Simulation summary

Calculations on the (001) face of BaSn [Cmcm] (7.1 Å slab) with DFT-PBE yield a DOS within ~0.2 eV of EF of 1.040 states/eV per atom. Calculations on the (11-20) face of ordered Ga0.75Al0.25P0.75As0.25 [R3m] (5.8 Å slab) with SCAN yield an ionisation energy of 5.58 eV. Calculations on a neutral W-site vacancy in ordered W0.5Mo0.5O3 [P4mm] (supercell of 32 atoms) with DFT-r2SCAN yield a computed widest band gap in the vicinity of the Fermi level of 1.446 eV and a computed HOMO-LUMO gap of 0.000 eV. Calculations on the (110) surface of Na2CdPb [F-43m] (5.3 Å film) with WC yield a workfunction of 2.30 eV. With DFT-r2SCAN, we obtain for an Ir atom occupying a Ru lattice site in LiCrRu2 [Fm-3m] (substitution level 1/16) a DOS within ~0.4 eV of EF of 0.676 states/eV per atom. Calculations on Na3YIn2S6 [C2/m] with DFT-PBEsol (remark: doubtful) yield a conduction-band effective mass of 0.57 m₀. With PBE+D3, we obtain for ordered MgSi0.5Ge0.5N2 [Pc] (remark: doubtful: it includes the strain energy of another functional's geometry) a formation energy from the elements of -0.96 eV per atom. With MACE-MPA-0 (machine-learned potential), we obtain for the (010) surface of WMn [Cmm2] (6.4 Å film) a surface formation energy of 2.62 J m⁻². Calculations on ordered BiSBr0.75Cl0.25 [Pm] with LAK yield a computed energy gap of 2.48 eV. Calculations on CaAgP [P-62m] with MS2 yield a computed energy gap of 0.00 eV. Calculations on ordered InTe0.5Se0.5 [Cm] with r2SCAN+D3(BJ) yield an average volume per atom of 32.9 Å³/atom. With PET-OMAD-S (machine-learned potential), we obtain for the (001) face of barite-type KO4Cl (3.7 Å slab) a surface formation energy of 0.12 J m⁻². With DFT-PBE, we obtain for a neutral C interstitial in MgAg [R-3m] (32-atom cell, Mg-rich) (remark: doubtful: it includes the strain energy of another functional's geometry) a defect formation energy of 2.64 eV. With DFT-HSE06, we obtain for ordered Hf0.5Zr0.5S2 [P21/m] a computed widest band gap in the vicinity of the Fermi level of 1.751 eV and a computed HOMO-LUMO gap of 1.751 eV. Calculations on the (001) face of lanthanum lutetium oxide [P21/m] (13.3 Å slab) with PBE0@PBE yield a CBM depth below vacuum of 0.75 eV. With LDA (VWN), we obtain for YLuCl6 [C2] (remark: doubtful) a conduction-band effective mass of 1.16 m₀. With PET-OMAD-S (machine-learned potential), we obtain for CABB [Fm-3m] a formation energy from the elements of -1.24 eV per atom. With DFT-HSE06, we obtain for La3FeO6 [R3] a computed widest band gap in the vicinity of the Fermi level of 3.805 eV, a computed HOMO-LUMO gap of 3.805 eV and a highest spin magnetic moment among all atomic sites of 4.044 Bohr magnetons. Calculations on the (100) face of KLaTi2O6 [I-42m] (8.2 Å slab) with DFT-PBE yield a CBM depth below vacuum of 3.73 eV. With MACE-MPA-0 (machine-learned potential), we obtain for VMoPt4 [C2/m] a minimum optical phonon frequency ω_min at the Γ point (imaginary modes negative) of 73.57 cm⁻¹. With DFT-PBE, we obtain for the (100) surface of beta-MnO2 [P42/mnm] (8.9 Å film) (remark: not the ground state) a mean NN distance of 1.851 Å, a film thickness (nucleus to nucleus) of 8.516 Å and a shortest interatomic distance of 1.824 Å. Calculations on a neutral Pb interstitial in tetragonal lead titanium oxide (supercell of 30 atoms) with PBE0 yield a computed widest band gap in the vicinity of the Fermi level of 1.792 eV and a computed HOMO-LUMO gap of 0.802 eV. With r2SCAN+rVV10, we obtain for a Nb atom occupying a Mo lattice site in SnMoS4 [P-6m2] (substitution level 1/4) (remark: doubtful: it includes the strain energy of another functional's geometry) a substitutional energy of -1.20 eV. Calculations on the (001) face of PdAg2 [Immm] (13.0 Å slab) with revPBE (remark: doubtful: it includes the strain energy of another functional's geometry) yield a surface formation energy of 0.81 J m⁻². With RPBE, we obtain for the (110) surface of CuInTe2 [I-42d] (6.6 Å film) (remark: doubtful: this method may have relaxed the cell to another structure than the given one) a CBM depth below vacuum of 4.05 eV. With LAK, we obtain for Hf3TaSi8 [C222] a DOS within ~0.4 eV of EF of 0.220 states/eV per atom. With MS2, we obtain for a Ge atom occupying an Al lattice site (site 3 of 3) in ordered MgGa0.5Al1.5O4 [P1] (substitution level 1/6) (remark: doubtful) a cell spin magnetic moment of 0.125 Bohr magnetons and a highest spin magnetic moment among all atomic sites of 0.041 Bohr magnetons. Calculations on a (001) film of ordered Zr0.5Ti0.5O2 (t_film ≈ 8 Å, surface ∥ parent {001}_tet, S replacing the outermost O) with DFT-PBE yield an ionisation energy of 6.81 eV. With WC, we obtain for a Sb atom occupying a Mg lattice site in magnesia (substitution level 1/16) (remark: doubtful: it includes the strain energy of another functional's geometry) a substitutional energy of 8.47 eV. With DFT-PBEsol, we obtain for α-PbO2-type SnO2 [Pbcn] an average volume per atom of 11.9 Å³/atom. When SnO2 (P42/mnm) is measured, the volume is 11.91 Å³/atom (diffraction). Calculations on the (11-20) face of ordered In0.75Al0.25P [P3m1] (10.2 Å slab) with PBEsol+D3 (remark: doubtful: it includes the strain energy of another functional's geometry) yield a surface formation energy of 0.82 J m⁻². Calculations on Zn substituting for Li (site 1 of 2) in Li4NaF5 [I4/mmm] (1 in 20) with DFT (LDA) (remark: doubtful: it includes the strain energy of another functional's geometry) yield a substitutional energy of 5.47 eV.